DFT results

Q: What does GGA-PBE give for the (100) surface of PtNiGeSi (Pmn21) (5.2 Å film) (remark: doubtful: it includes the strain energy of another functional's geometry)?
A: The surface energy γ is 1.41 J/m².

Q: What does SevenNet-0 (machine-learned potential) give for Cd3F2Cl4 (I4/mmm)?
A: The highest zone-center phonon frequency of the computed cell is 432.9 cm-1.

Task: estimate the PBE+D3(BJ) result for an isolated sheet of ZrSSe (P3m1) (5 layers).
Answer: cleavage energy Ecl 0.46 J/m²

Q: What does SevenNet-l3i5 (machine-learned potential) give for SnSiGeO6 (P1)?
A: The formation enthalpy is -1.90 eV atom⁻¹.

Task: estimate the GGA-PBE result for substitutional Se on the Br site in K2PtBr4 (P4/mmm) (under +2.4% of biaxial strain in the (001) plane (on the ordered crystal's own axes), 12.5% Se).
Answer: total spin moment ms of the cell 1 Bohr magnetons and largest atomic spin magnetic moment 0.274 Bohr magnetons

Q: What does HSE06@PBE give for the (001) facet of orthorhombic ZnSb (Pbca) (12.3 Å film)?
A: The calculated lowest direct bandgap is 1.038 eV.

Q: What does PBE+D3(BJ) give for the (110) facet of LiSi2N3 (Cmc21) (4.6 Å film)?
A: The VBM depth below vacuum is 5.35 eV.

Task: estimate the LDA result for a neutral Al-on-V antisite in VAl (P-6m2) (36-atom cell).
Answer: electronic DOS in a window of about ±0.4 eV centered on the Fermi energy 0.813 states/eV per atom

Q: What does GGA-PBEsol give for a neutral Si monovacancy in Co2ZrSi2 (I4/mmm) (25-atom cell)?
A: The electronic DOS in a window of about ±0.4 eV centered on the Fermi energy is 0.710 states/eV per atom.

Q: What does r²SCAN give for substitutional In on the Sn site in Cs4Au7Sn2 (R-3m) (1 in 4)?
A: The substitutional energy is 0.03 eV.

Q: What does SevenNet-0 (machine-learned potential) give for Ni2In3 (P-3m1)?
A: The average volume per atom is 18.1 Å^3/atom.
When it is measured, the volume is 17.65 Å³/atom (diffraction).

Task: estimate the vdW-DF-cx result for the (110) surface of W (Im-3m) (11.2 Å film).
Answer: workfunction 4.94 eV
In experiments on it, the work function is 5.25 eV ((110) face, clean surface).

Task: estimate the GGA-PBEsol result for the (11-20) facet of CdSnSbBi (R3m) (4.7 Å film).
Answer: surface energy γ 0.35 J/m²

Task: estimate the r²SCAN result for a neutral H monovacancy (site 1 of 2) in LiH2N (C2) (32-atom cell).
Answer: total spin moment ms of the cell 1 Bohr magnetons and largest atomic spin magnetic moment 0.598 Bohr magnetons

Q: What does HSE give for the (11-20) surface of Cd4SSeTe2 (R3m) (6.6 Å film)?
A: The calculated lowest direct bandgap is 2.306 eV.

Q: What does PBEsol0 give for CsPbBr2Cl (P4/mmm) (remark: doubtful: it includes the strain energy of another functional's geometry)?
A: The CsPbBr3–CsPbCl3 mixing energy (Pm-3m endmembers as reference) is 0.267 meV per atom.

Q: What does GGA-PBEsol give for AlVC2 (R3m)?
A: The lattice parameter a is 3.253 angstrom, the unit-cell edge length c is 15.32 angstrom, the mass per unit volume is 3.618 g/cm3, the mean nearest-neighbor separation is 1.892 angstrom and the minimum nearest-neighbour distance is 1.807 angstrom.

Task: estimate the r²SCAN result for a neutral P monovacancy (site 2 of 2) in In2Al2P3As (Pmm2) (32-atom cell).
Answer: average displacement of first-nearest-neighbor atoms away from the defect site -0.121 angstrom and max. displacement of host atoms 0.462 angstrom

Q: What does HSE06@PBE give for an isolated sheet of ordered Hf0.5Zr0.5S2 (P2/m) (2 layers)?
A: The electron affinity (EA) is 4.93 eV.

Q: What does AM05 give for the (11-20) facet of ordered CdS0.75Te0.25 (R-3m) (3.9 Å film) (remark: doubtful: it includes the strain energy of another functional's geometry)?
A: The surface energy γ is 0.37 J/m².

Q: What does GGA-PBE give for the (010) facet of VSn2 (Fddd) (7.1 Å film)?
A: The workfunction is 4.11 eV.

Q: What does LDA give for Ni3Ga2Sn2 (C2/m)?
A: The calculated band gap is 0.00 eV.

Q: What does PBE+D3(BJ) give for an isolated sheet of NiPS3 (C2/m) (1 layer) (remark: not the ground state)?
A: The workfunction is 5.15 eV.

Task: estimate the GGA-PBEsol result for Na substituting for Ag (3-fold site) in Ag5Pb2O6 (P-31m) (1 in 10).
Answer: lattice parameter a 5.946 angstrom, unit-cell edge length c 6.405 angstrom, average distance from the impurity site to the 3 nearest atoms 2.272 angstrom and relative change in mean atomic volume 0.784 %